PET-OMAD-S (machine-learned potential) predicts that TaW₂Nb (space group Pm) has a V/N of 16.5 Å^3/atom.
DFT-PBEsol gives Rb2SnCd2Te4 (space group C2/m) a V/N of 35.2 Å^3/atom.
vdW-DF3-opt2 gives rhombohedral Sb (space group R-3m) a V/N of 31.2 Å^3/atom. In experiments on it, the volume is 29.99 Å³/atom (78 K, diffraction).
DFT-HSE06 predicts that KNa₂Ag₃SbP (space group R3m) has a V/N of 25.8 Å^3/atom.
r2SCAN+D3(BJ) predicts that MgZn₅Se₆ (space group Cm) has a V/N of 22.9 Å^3/atom.
OFR2 gives Pt₂AuZn₃ (space group P4/mmm) a V/N of 14.5 Å^3/atom.
BLYP gives RuPSe (space group P21/c) a V/N of 18.1 Å^3/atom.
DFT-r2SCAN predicts that Cd4SnS5 (space group I4/mmm) has a V/N of 21.1 Å^3/atom.
DFT-r2SCAN predicts that Pt5ZnAl2 (space group Cmmm) has a V/N of 14.5 Å^3/atom.
HISS predicts that TiMo₂RuN₂ (space group Imm2) has a V/N of 11.4 Å^3/atom.
SCAN+rVV10 gives CdGePAs (space group I2₁2₁2₁) a V/N of 23.5 Å^3/atom.
PET-MAD-S 1.6 (machine-learned potential) gives CaPb3Se4 (space group Cmmm) a V/N of 28.8 Å^3/atom.
PBEsol+U predicts that SrScIr₄ (space group F4̄3m) has a V/N of 17.5 Å^3/atom.
DFT-PBEsol predicts that Zn₄InGaO₇ (space group P6₃/mmc) ((0001) biaxial strain, ε = -2.4%) has a V/N of 11.4 Å^3/atom.
rSCAN predicts that K₂AsF₅ (space group I4mm) has a V/N of 16.6 Å^3/atom.
DFT-PBEsol gives half-Heusler ZrNiGe (space group F4̄3m) ((001) biaxial strain, ε = +3%) a V/N of 17.1 Å^3/atom.
SCAN+rVV10 predicts that Cs₂AcLaSe₄ (space group P2/m) has a V/N of 37.0 Å^3/atom.
LAK gives Pt₅Rh (space group P4/mmm) a V/N of 15.8 Å^3/atom.
DFT-PBEsol predicts that Ti₃SnN₂ (space group P6₃/mmc) has a V/N of 12.4 Å^3/atom.
MACE-MPA-0 (machine-learned potential) gives TaOs2In (space group Fm-3m) a V/N of 16.2 Å^3/atom.
DFT-PBEsol predicts that CdHgS₂ (space group P4̄m2) (8 GPa) has a V/N of 22.6 Å^3/atom.
vdW-DF-cx gives BaRh₆Si₄ (space group P6̄m2) a V/N of 15.2 Å^3/atom.
SOGGA11 gives PbSn₃SeS₃ (space group Amm2) a V/N of 24.4 Å^3/atom.
rVV10 predicts that SnPtS₃Se (space group Cm) (+2% strain applied along the [001] axis) has a V/N of 22.8 Å^3/atom.
MS-B86bl predicts that BaSr₃O₄ (space group Pm3̄m) (6 GPa) has a V/N of 17.7 Å^3/atom.
SOGGA11 gives gallium mononitride (-1.2% strain applied along the [11̄00] axis) a V/N of 11.3 Å^3/atom. In experiments on unstrained GaN (P63mc), the volume is 11.52 Å³/atom (diffraction).
DFT-r2SCAN predicts that SnSi₅C₆ (space group P3m1) has a V/N of 11.2 Å^3/atom.
DFT-HSE06 gives MgTlBiCl₆ (space group P312) a V/N of 32.1 Å^3/atom.
PET-OMat-S (machine-learned potential) gives Rh2AgGe (space group P4/mmm) a V/N of 15.0 Å^3/atom.
PET-MAD-S 1.6 (machine-learned potential) predicts that Pt₄SeS₃ (space group I4̄2m) has a V/N of 19.4 Å^3/atom.
EAM (force field) gives TiAg₂Au (space group I4/mmm) a V/N of 17.3 Å^3/atom.
DFT-PBEsol gives Ba₄AsSe₂Cl (space group P2/m) a V/N of 35.0 Å^3/atom.